Simulation summary

| Formula | Symmetry | System | observed | Method | Volume [Å³ per atom] |
|---|---|---|---|---|---|
| Ag8Cu16Sb8Te32Cl | Cm | treated as non-magnetic | - | r²SCAN+rVV10 | 28.9 |
| CdGa2SnAs4 | I-42m | - | - | HSE06+D3 | 24.5 |
| Bi3Te2S | P-3m1 | - | - | r²SCAN+rVV10 | 32.4 |
| Cd4B6O13 | I-43m | - | - | r2SCAN meta-GGA | 10.3 |
| Y2TiN3 | I4/mmm | - | - | r2SCAN meta-GGA | 13.0 |
| ScCoGe | Pnma | treated as non-magnetic | - | r2SCAN meta-GGA | 15.2 |
| Pd2SnBi | Pmmn | - | - | r2SCAN meta-GGA | 21.3 |
| Co6GeB2 | Immm | - | - | r2SCAN meta-GGA | 9.6 |
| Li2VSiO5 | P4/nmm | - | volume = 9.98 Å³/atom (293 K, diffraction) | r²SCANh | 9.9 |
| ZrV3O9 | Cc | - | - | r²SCAN+U | 17.0 |
| HfNb2C2 | R-3m | - | - | r²SCAN+rVV10 | 13.4 |
| AlZr4N3 | P6_3/mmc | - | - | r2SCAN meta-GGA | 14.2 |